Calculated properties

W₂V₂CN₃ (Pmm2) (+1% biaxial strain parallel to (001)) was studied in r²SCAN, where its computed band gap Eg equals 0.00 eV.
Within PBEsol, LiSb₂ (lithium antimonide) (Cmcm) (+1.5% (100) biaxial strain, out-of-plane dimension fixed) is found to have a computed band gap Eg of 0.00 eV.
Ga₂InPAs₂ (P3m1) (uniaxial [112̄0] strain of +3%, laterally clamped) was studied in HSE06 (remark: doubtful: the step to a band edge, which was taken from another method's bands, may not hold here), where its computed band gap Eg equals 0.21 eV.
Within PBEsol, Pt2Ni2SiGe3 (Pm) (-1.5% biaxial strain in the (001) plane) is found to have a computed band gap Eg of 0.00 eV.
Within GW (G0W0@PBEsol), ZrSiC₂ (P6₃mc) (+3% (0001) biaxial strain, out-of-plane dimension fixed) is found to have a computed band gap Eg of 1.28 eV.
vacancy-ordered double perovskite PtCs₂I₆ was studied in HSE06@PBE, where its computed band gap Eg equals 1.27 eV. Experimentally, it has a band gap of 1.3 eV (powder, experimental gap).
Within PBEsol, LiAu₂CuSe₂ (lithium gold copper selenide) (P6̄m2) (in the unit cell of LiAg₂CuSe₂) is found to have a computed band gap Eg of 0.00 eV.
rocksalt ZnO (uniaxial [110] strain of +2%, laterally clamped) was studied in PBE0@PBE, where its computed band gap Eg equals 3.26 eV. In the lab, unstrained ZnO (P63mc) shows a band gap of 3.44 eV.
MgCdZn2O4 (P3m1) was studied in r²SCAN, where its computed band gap Eg equals 0.80 eV.
Within r²SCAN+D4, AlB₇P₈ (Pmm2) is found to have a computed band gap Eg of 0.38 eV.
Within HSE06@PBE, SnGe₂Te₃ (Cm) (-3% biaxial strain parallel to (100)) is found to have a computed band gap Eg of 0.32 eV.
LaIr₃ intermetallic (R3̄m) (-1.6% biaxial strain parallel to (0001)) was studied in PBE, where its computed band gap Eg equals 0.00 eV. As measured, unstrained LaIr3 (R-3m) has a band gap of 0 eV (a metal, no gap).
Ta₃MoO₆ (tantalum molybdenum oxide) (R3) (uniaxial [0001] strain of +1%) was studied in PBEsol, where its computed band gap Eg equals 0.00 eV.
Hf₅Al₂C₃ (hafnium aluminum carbide) (R3̄m) (uniaxial [112̄0] strain of -3.6%, laterally clamped) was studied in PBE, where its computed band gap Eg equals 0.00 eV.
β-quartz GeO₂ (P6₂22) was studied in r²SCAN, where its computed band gap Eg equals 3.92 eV. Measurements on GeO2 (rutile, P42/mnm) find a band gap of 4.68 eV (10 K, optical absorption).
Ti₆CN₅ (C2/m) (+2.25% biaxial strain parallel to (100)) was studied in r²SCAN, where its computed band gap Eg equals 0.00 eV.
La₂SSe₂ (P6̄m2) (-1% biaxial strain parallel to (101̄0)) was studied in GW (G0W0@PBE), where its computed band gap Eg equals 1.99 eV.
MgHgS₂ (magnesium mercury sulfide) (P4̄m2) was studied in GW (G0W0@PBE), where its computed band gap Eg equals 2.00 eV.
H₁₂CuSiN₂O₆ (P1̄) was studied in vdW-DF-C09, where its computed band gap Eg equals 0.46 eV.
VW₃ intermetallic (Cmmm) was studied in SCAN, where its computed band gap Eg equals 0.00 eV.
SnHf₂SiO₈ (I4̄m2) (+3% biaxial strain parallel to (100)) was studied in PBE0@PBE, where its computed band gap Eg equals 5.49 eV.
Within optB86b-vdW+U, Hf₃TiO₈ (hafnium titanium oxide) (P4/mmm) is found to have a computed band gap Eg of 1.82 eV.
Sb (P4/mmm) was studied in r²SCAN+D4, where its computed band gap Eg equals 0.00 eV. Measurements on Sb (amorphous) find a band gap of 0.1 eV.
Within mBJ, InGa₂AlO₆ (indium gallium aluminum oxide) (Cm) (+0.5% biaxial strain parallel to (001)) is found to have a computed band gap Eg of 4.40 eV.